When Se substituting for O (site 3 of 4) in La3AlO6 (space group Cmc21) (1 in 24) is calculated with DFT (PBEsol), the calculated largest energy gap near the Fermi level is 3.610 eV and the calculated gap between the highest occupied and lowest unoccupied levels is 3.610 eV.
When a Cd_Na center in NaLaTl2I6 (space group R3, #146) (1 in 4) is calculated with mTASK (remark: doubtful: a missing or small moment may come from starting with too little spin, or none), the calculated largest energy gap near the Fermi level is 2.762 eV and the calculated gap between the highest occupied and lowest unoccupied levels is 0.000 eV.
We ran DFT (r2SCAN) on a Va_Hg[0] center (site 2 of 3) in Hg5O4Br2 (space group Ibam, #72) (44-atom cell) and found that its calculated largest energy gap near the Fermi level is 0.686 eV and its calculated gap between the highest occupied and lowest unoccupied levels is 0.000 eV.
We ran hybrid DFT (HSE06) on Ba2SiO4 (space group P21/m, #11) and found that its calculated largest energy gap near the Fermi level is 5.989 eV and its calculated gap between the highest occupied and lowest unoccupied levels is 5.989 eV.
When Ga3AsSb2 (space group Pmm2, #25) is calculated with hybrid DFT (HSE06), the calculated largest energy gap near the Fermi level is 0.604 eV and the calculated gap between the highest occupied and lowest unoccupied levels is 0.604 eV.
When P substituting for Se (site 1 of 6) in Cd4GeSe6 (space group Cc) (1 in 24) is calculated with HISS, the calculated largest energy gap near the Fermi level is 1.883 eV, the calculated gap between the highest occupied and lowest unoccupied levels is 1.883 eV, the M_tot per cell is 1 μB and the maximum local spin moment is 0.439 μB. Experiment gives undoped Cd4GeSe6 (Cc) a band gap of 1.77 eV (single crystal, direct, photocurrent quantum yield spectra).
We ran hybrid DFT (HSE06) on Ge4SSe3 (space group Pc) and found that its calculated largest energy gap near the Fermi level is 1.475 eV and its calculated gap between the highest occupied and lowest unoccupied levels is 1.475 eV. In experiments on GeS0.25Se0.75 (alloy, Pnma), the band gap is 1.27 eV (nanostructure, diffuse reflectance).
We ran TASK on Mo3S5Se (space group P3m1) and found that its calculated largest energy gap near the Fermi level is 0.685 eV and its calculated gap between the highest occupied and lowest unoccupied levels is 0.685 eV.
We ran mBJ on a Va_Te[0] center (next to 2 Be and 2 Cd) in BeCd2SeTe2 (space group Imm2, #44) (30-atom cell) and found that its calculated largest energy gap near the Fermi level is 1.940 eV and its calculated gap between the highest occupied and lowest unoccupied levels is 1.940 eV.
When a Li_i[0] center in AgTlI2 (space group I4/mcm, #140) (32-atom cell) is calculated with DFT (r2SCAN), the calculated largest energy gap near the Fermi level is 2.044 eV and the calculated gap between the highest occupied and lowest unoccupied levels is 0.000 eV.
We ran hybrid DFT (HSE06) on Ga2S2Te (space group I41md, #109) and found that its calculated largest energy gap near the Fermi level is 3.091 eV and its calculated gap between the highest occupied and lowest unoccupied levels is 3.091 eV.
When a Te_Br center (3-fold site) in Li2CaBr4 (space group C2/m, #12) (1 in 20) is calculated with mBEEF, the calculated largest energy gap near the Fermi level is 3.404 eV and the calculated gap between the highest occupied and lowest unoccupied levels is 1.159 eV.
When a Sb_P center (3-fold site) in Ca3Cu2Zn2P4 (space group P-3m1, #164) (1 in 12) is calculated with HISS, the calculated largest energy gap near the Fermi level is 0.823 eV and the calculated gap between the highest occupied and lowest unoccupied levels is 0.823 eV.
When a Br_S center in Cs2TaSI5 (space group I4mm, #107) (1 in 4) is calculated with DFT (PBEsol), the calculated largest energy gap near the Fermi level is 0.877 eV and the calculated gap between the highest occupied and lowest unoccupied levels is 0.000 eV.
When 4M-YSeF is calculated with DFT (r2SCAN), the calculated largest energy gap near the Fermi level is 2.566 eV and the calculated gap between the highest occupied and lowest unoccupied levels is 2.566 eV.
When a neutral Li interstitial in LiH2SeI (space group Pmma) (40-atom cell) is calculated with hybrid DFT (HSE06), the calculated largest energy gap near the Fermi level is 2.656 eV, the calculated gap between the highest occupied and lowest unoccupied levels is 1.285 eV, the M_tot per cell is 1 μB and the maximum local spin moment is 0.250 μB.
We ran HISS+SOC on ZnAl2O4 spinel (space group Fd-3m) and found that its calculated largest energy gap near the Fermi level is 7.246 eV and its calculated gap between the highest occupied and lowest unoccupied levels is 7.246 eV.
When MgAl10O16 (space group R3m, #160) is calculated with OFR2, the calculated largest energy gap near the Fermi level is 4.746 eV and the calculated gap between the highest occupied and lowest unoccupied levels is 4.746 eV.
We ran DD-RSH-CAM on a Cu_Ta center (site 1 of 2) in SrTa4O11 (space group P6322, #182) (1 in 8) and found that its calculated largest energy gap near the Fermi level is 3.471 eV and its calculated gap between the highest occupied and lowest unoccupied levels is 2.443 eV.
When a Bi_Cd[0] center in Cd2BiAsO6 (space group Cmc21, #36) (40-atom cell) is calculated with DFT (PBEsol), the calculated largest energy gap near the Fermi level is 2.453 eV and the calculated gap between the highest occupied and lowest unoccupied levels is 0.000 eV.
We ran MS-B86bl on CuAu-ordered CuAlSe2 (space group P-4m2) and found that its calculated largest energy gap near the Fermi level is 1.514 eV and its calculated gap between the highest occupied and lowest unoccupied levels is 1.514 eV. In the lab, CuAlSe2 (I-42d) shows a band gap of 2.7 eV.
We ran hybrid DFT (HSE06) on ordered Ga0.375Al0.625As (space group Pm, #6) and found that its calculated largest energy gap near the Fermi level is 2.060 eV and its calculated gap between the highest occupied and lowest unoccupied levels is 2.060 eV.
When monoclinic wolframite ScNbO4 is calculated with hybrid DFT (HSE06), the calculated largest energy gap near the Fermi level is 5.204 eV and the calculated gap between the highest occupied and lowest unoccupied levels is 5.204 eV. When it is measured, the optical gap is 4.8 eV (from a fit with excitons, not a Tauc plot, at room temperature, by diffuse reflectance, on a powder).
When Cd substituting for Cu in CuCNS (space group P63mc) (1 in 8) is calculated with HLE17, the calculated largest energy gap near the Fermi level is 1.976 eV and the calculated gap between the highest occupied and lowest unoccupied levels is 0.000 eV. Experiment gives undoped CuCNS (P63mc) a band gap of 3.6 eV.